First-principles data

Compound	Space group	Case	Method	Remark	Result	experiment
Ca1 Ge2 Sc2	I4/mmm	-	DFT-r2SCAN	-	V/N 24 Å³/atom	-
Au1 Cl6 Cu1 K2	P2₁/c	-	DFT-r2SCAN	-	lightest principal electron mass 0.25 m_0; electron effective mass in the heaviest direction 5.23 m_0; DOS effective mass of electrons mde 2.11 m_0; energy of the next band above the CBM at the same k-point, relative to the CBM 0.06 eV; minimum energy separation to the next conduction band for states near the CBM 0.00 eV; abs(Ec↑ − Ec↓) 0.00 eV	-
Cl1 Na4 O4 V1	I-4	-	DFT-PBE	-	net magnetization 0.0 μB per atom	-
Cu1 La1 S4 Si1	I-4	-	DFT-r2SCAN	-	net magnetization 0.0 μB per atom	-
Ir1 Sm1 Sr1	Pnma	-	DFT-r2SCAN	4f levels left out	calculated VBM–CBM gap 0.0 eV	-
RbFeBr3	I4/mcm	-	DFT-HSE06	-	calculated VBM–CBM gap 3.1 eV	-
Zr2Mn2TlAl	Cmcm	-	DFT-r2SCAN	-	crystallographic density Dx 7.79 g cm⁻³; E_compound − E_competing phases 37 meV/atom; cohesive energy 4.17 eV atom⁻¹; DOS at the Fermi level 0.47 per eV per atom	-
Er2WOs3	P63/mmc	-	DFT-PBE	-	shear modulus 45 GPa; elastic modulus (E) 126 GPa	-
Al1 K2 Na1 P2	Ibam	-	r2SCAN+rVV10	-	V/N 25 Å³/atom	-
Zr2Ti2O7	P-1	-	DFT-r2SCAN	-	net magnetization 0.0 μB per atom	-
LiN	P4/mmm	-	DFT-r2SCAN	-	crystallographic density Dx 1.64 g cm⁻³; E_compound − E_competing phases 59 meV/atom; cohesive energy 3.51 eV atom⁻¹; DOS at the Fermi level 0.19 per eV per atom	-
H2 I1 K1 Se1	Pmma	-	DFT-HSE06	-	calculated VBM–CBM gap 4.6 eV	-
Li2Y2Co15	R-3m	-	DFT-r2SCAN	-	crystallographic density Dx 7.34 g cm⁻³; cohesive energy 4.37 eV atom⁻¹; DOS at the Fermi level 0.67 per eV per atom	-
Hf2 Mg2 O11 Ta2	C2/m	no spin	DFT-PBE	-	V/N 13 Å³/atom	-
Cr3 In1 S6	R-3	-	DFT-r2SCAN	-	V/N 20 Å³/atom	-
Al1 Co1 Cs1 F6	C2/m	-	r2SCAN+U	-	heat of formation -3.3 eV atom⁻¹	-
K2CuFeF6	Fm-3m	-	DFT-r2SCAN	-	maximum local moment m_max 3.87 μ_B; volume magnetization μ0M 0.00 T; magnitude of the spin polarization at the Fermi level 0.0 %; FM stabilisation energy against the most favourable competing order -10 meV per magnetic atom	-
Fe4 Sc1 Zr1	F-43m	-	DFT-r2SCAN	-	crystallographic density Dx 6.76 g cm⁻³; E_compound − E_competing phases -11 meV/atom; cohesive energy 4.94 eV atom⁻¹; DOS at the Fermi level 0.34 per eV per atom	-
Cs3 Hg13	Fm-3m	-	DFT-r2SCAN	-	net magnetization 0.0 μB per atom	-
Cs4CoO2I	Cmmm	-	DFT-r2SCAN	-	heat of formation -1.3 eV atom⁻¹	-
KFe2SbO5	P2/c	-	r2SCAN+U	-	V/N 15 Å³/atom	-
F2 Pb2 Se1	P-3m1	-	HSE06, on r2SCAN+rVV10's cells	-	HSE06 band gap change under 1% in-plane tensile strain -11 meV	-
Pb(OH)2	Pna21	-	r2SCAN+rVV10	-	calculated VBM–CBM gap 3.0 eV	-
Fe5CoGa2	Amm2	-	DFT-r2SCAN	-	V/N 12 Å³/atom	-
Ac2NiCoO6	R-3	-	DFT-r2SCAN	-	V/N 12 Å³/atom	-
matlockite-type EuIF	-	-	r2SCAN+rVV10	the magnetic order is undecided	net magnetization 2.3 μB per atom	-
AlSbO3	R-3	-	rev-vdW-DF2	-	E_exfol 12.3 meV/Å^2	-
O4 S2 Zr3	I4/mmm	-	DFT-PBE	-	net magnetization 0.0 μB per atom	-
Ge1 Mn1 Zr1	Pnma	-	DFT-PBE	-	maximum local moment m_max 2.67 μ_B; volume magnetization μ0M 0.00 T; magnitude of the spin polarization at the Fermi level 0.0 %; FM stabilisation energy against the most favourable competing order -65 meV per magnetic atom	-
H1 Mn2 N2 Nb1	P6₃/mmc	-	DFT-PBE	-	crystallographic density Dx 7.25 g cm⁻³; E_compound − E_competing phases 171 meV/atom; cohesive energy 4.98 eV atom⁻¹; DOS at the Fermi level 0.59 per eV per atom	-
FeCl3	R-3c	-	r2SCANh	-	net magnetization 0.0 μB per atom	-
Ca2 Ni1 O6 W1	P2₁/c	-	DFT-r2SCAN	-	V/N 11 Å³/atom	volume 11.50 Å³/atom (diffraction)